DFT results

1. TiWS3Se (space group P3m1), +0.75% biaxial strain in the (0001) plane: PBE+D3(BJ) (remark: doubtful) electronic DOS in a window of about ±0.2 eV centered on the Fermi energy 0.282 states/eV per atom
2. Sn2GePb (space group P3m1): DFT (PBE) electronic DOS in a window of about ±0.2 eV centered on the Fermi energy 0.204 states/eV per atom, Fermi velocity averaged over the Fermi surface 4.075 10⁵ m/s
3. HfNb2N3 (space group I4/mmm), +1.5% biaxial strain in the (110) plane: DFT (r2SCAN) electronic DOS in a window of about ±0.2 eV centered on the Fermi energy 0.309 states/eV per atom, strain energy 10.10 meV/atom, mean in-plane stress σ∥ (positive = tensile) 9.276 GPa
4. MoSi2 (space group Fm-3m): DFT (PBEsol) electronic DOS in a window of about ±0.2 eV centered on the Fermi energy 0.779 states/eV per atom, Fermi velocity averaged over the Fermi surface 4.543 10⁵ m/s, relative total energy (P6222 phase taken as zero) 858.7 meV/atom
5. LiSrNb2O6 (space group Cmmm): DFT (PBE) electronic DOS in a window of about ±0.2 eV centered on the Fermi energy 0.187 states/eV per atom
6. HfSnSe3Te (space group Cm), +3% biaxial strain in the (100) plane, other dimensions held: PBE+D3(BJ) electronic DOS in a window of about ±0.2 eV centered on the Fermi energy 0.364 states/eV per atom, mean in-plane stress σ∥ (positive = tensile) 2.935 GPa
7. α-Pt2Si, +3.6% biaxial strain in the (110) plane: WC electronic DOS in a window of about ±0.2 eV centered on the Fermi energy 0.272 states/eV per atom, Fermi velocity averaged over the Fermi surface 10.06 10⁵ m/s, strain energy 51.88 meV/atom, mean in-plane stress σ∥ (positive = tensile) 13.99 GPa
8. Mn3SnC (space group Pm-3m), +2.4% biaxial strain in the (111) plane, other dimensions held: DFT (PBEsol) electronic DOS in a window of about ±0.2 eV centered on the Fermi energy 0.847 states/eV per atom, spin polarisation of the electronic states near the Fermi level -33.50 %, maximum site-projected spin moment 1.149 μ_B, mean in-plane stress σ∥ (positive = tensile) 11.48 GPa; vs experimental value: unstrained Mn3SnC (cubic antiperovskite, Pm-3m): ordered moment 2.4 μB (powder, for Mn, neutron diffraction)
9. GaSe (space group P63/mmc), +1% biaxial strain in the (11-20) plane: rev-vdW-DF2 electronic DOS in a window of about ±0.2 eV centered on the Fermi energy 0.304 states/eV per atom, strain energy 1.932 meV/atom, mean in-plane stress σ∥ (positive = tensile) 1.265 GPa
10. HfVN2 (space group P4/mmm): PW91 electronic DOS in a window of about ±0.2 eV centered on the Fermi energy 0.695 states/eV per atom, Fermi velocity averaged over the Fermi surface 3.782 10⁵ m/s, spin polarisation of the electronic states near the Fermi level 46.23 %, maximum site-projected spin moment 1.190 μ_B
11. NbSnSe2Te2 (space group P2/m), on the lattice of NbPtSe2Te2: rev-vdW-DF2 electronic DOS in a window of about ±0.2 eV centered on the Fermi energy 0.448 states/eV per atom
12. rock salt InN, -1.6% uniaxial strain along [001]: DFT (PBE) (remark: doubtful) electronic DOS in a window of about ±0.2 eV centered on the Fermi energy 0.015 states/eV per atom